Calculated properties

With PBE0, we obtain for ordered LiAl0.5Ga0.5Te0.5Se1.5 (P1) a computed band gap of 3.82 eV.
Calculations on NaCoNi2O6 (C2/m) with hybrid DFT (HSE06) yield a computed band gap of 2.93 eV.
With mBEEF, we obtain for Ti3GaC (P4/mbm) a computed band gap of 0.00 eV.
Calculations on an Y2SSeH2(11-20) slab (P-3m1) (slab thickness = 7.5 Å) with SG4 yield a computed minimum direct band gap of 1.933 eV.
Calculations on a sheet of SiAs2 with hybrid DFT (HSE06) yield a lattice constant a of 3.641 angstrom, a b lattice parameter of 10.56 angstrom and an out-of-plane distance between the outermost atoms of 5.944 angstrom.
With DFT-PBEsol, we obtain for ordered Rh7Si0.5Ge0.5 (Fmm2) a formation enthalpy of -0.13 eV atom⁻¹.
Calculations on a FePt2(10-10) slab (P-62m) (slab thickness = 6.4 Å) with DFT-PBEsol yield a magnetic moment per atom of 1.34 μB per atom.
Calculations on MoCo2 (P6_3/mmc) with DFT (r2SCAN) yield a cell volume per atom of 11.7 Å³ per atom.
Calculations on Ti2Si3C5 (I-4m2) with hybrid DFT (HSE06) yield a lattice constant a of 3.151 angstrom and a cell parameter along the c axis of 22.83 angstrom.
With DFT (r2SCAN), we obtain for Nb3S (Pm-3n) a B0 of 172 GPa.
With AM05, we obtain for Sn at the Ge position (9-fold site) in Ta4Pt5Ge5 (P1) (1 in every 10 substituted) (remark: doubtful: it includes the strain energy of another functional's geometry) a substitution energy E_sub of 0.16 eV.
With DFT (LDA), we obtain for a HfTiNbSi6(110) slab (Imm2) (slab thickness = 9.1 Å) a density of states within about 0.2 eV of the Fermi energy of 0.547 states/eV per atom.
Calculations on Zn substituting for Ge in YFeGe (I4/mmm) (1 in 10) with DFT (r2SCAN) (remark: doubtful: it relaxed to a cell whose proportions differ from the given one's by over 8%) yield a density of states within about 0.4 eV of the Fermi energy of 0.659 states/eV per atom, a spin polarization near the Fermi level of -36.42 %, a net magnetic moment of the simulation cell (spin only) of 21.96 μ_B and a largest local spin magnetic moment μ_spin of 2.915 μ_B.
With vdW-DF2, we obtain for a Sr5Ca(101) slab (P4/mmm) (slab thickness = 13.2 Å) (remark: doubtful: it includes the strain energy of another functional's geometry) a specific surface energy of 0.36 J m⁻².
With hybrid DFT (HSE06), we obtain for the (010) surface of Al3P2Sb (Imm2) (12.1 Å film) an electron affinity χ of 4.18 eV.
Calculations on chalcopyrite AgAlS2 with rSCAN yield a cell volume per atom of 21.2 Å³ per atom. Experiment gives it a volume of 20.80 Å³/atom (diffraction).